[r²SCAN+U] Na2FeTeO6 in P1: atomic volume = 12.2 Å³/atom
[r²SCAN] ZrMoPd6 in P63/mmc: calculated E_gap = 0.00 eV
[r²SCAN] KZrS2 in P-3m1: atomic volume = 22.8 Å³/atom
[r²SCAN+U+rVV10] cesium trichlorovanadate(II) in P6_3/mmc, #194: atomic volume = 26.8 Å³/atom [lab value: volume = 26.79 Å³/atom (diffraction)]
[PBEsol+DMFT at 600 K, paramagnetic] TiSBr in P3m1, double counting: following, kelvin: 600: DMFT spectral gap in the paramagnetic state = 0.0 eV, effective mass enhancement from dynamical mean-field theory = 1.7, linear specific-heat coefficient γ (DMFT, per f.u.) = 27.2 mJ/(mol K²), maximum persistent local magnetic moment along one axis in the paramagnetic state (DMFT) = 0.6 μB, maximum DMFT instantaneous local moment √⟨m_z²⟩ = 1.53 μB
[GGA-PBE] hafnium(IV) oxide in P-3m1, #164: formation energy per atom = -3.23 eV per atom [lab value: HfO2 (phase not stated): formation enthalpy = -1145 kJ/mol (298 K)]
[r²SCAN, at 300 K with vibrations] lithium metaborate in Pna2_1, #33: mean atomic volume at T = 300 K (r²SCAN, lattice vibrations included) = 7.30 Å³/atom [lab value: LiBO2 (P21/c): volume = 9.26 Å³/atom (diffraction)]
[r²SCAN] Hg2TlLi3Te4 in P-3m1, #164: net magnetization = 0.00 Bohr magnetons per atom
[a learned potential, at 300 K with vibrations, on a structure that the potential relaxed and DFT didn't] MnCdOF2 in Cc, #9: mean atomic volume at T = 300 K from a machine-learned force field with lattice vibrations = 13.65 Å³/atom
[GGA-PBE] KB5C in P4mm: crystal density = 2.47 g cm⁻³, decomposition energy (negative if stable) = -59 meV atom⁻¹, crystal binding energy relative to isolated atoms = 5.85 eV per atom
[r²SCAN+rVV10] U3ScSb2Te3 in P6_3/mcm, #193: net magnetization = 1.07 Bohr magnetons per atom
[HSEsol] MgZnS2 in R-3m: formation energy per atom = -1.14 eV per atom
[r²SCAN] IrOs4Mg2Si3 in R3m, #160: atomic volume = 13.2 Å³/atom
[r²SCAN+rVV10] Bi2Ca2Ba2O in I4/mmm, #139: net magnetization = 0.00 Bohr magnetons per atom
[r²SCAN] BaZn2As2 in P-3m1: compression modulus = 58 GPa
[r²SCAN+rVV10] ordered Cs0.5Li0.5HgBr3 in P3_2, #145: formation energy per atom = -1.09 eV per atom